DFT results

| Formula | Symmetry | System | Functional | Atomic volume [Å³/atom] | measured |
|---|---|---|---|---|---|
| CdS | #194 | (11-20)-plane biaxial strain: +2% | PBEsol+D3 | 20.1 | unstrained CdS (F-43m): volume = 24.81 Å³/atom (diffraction) |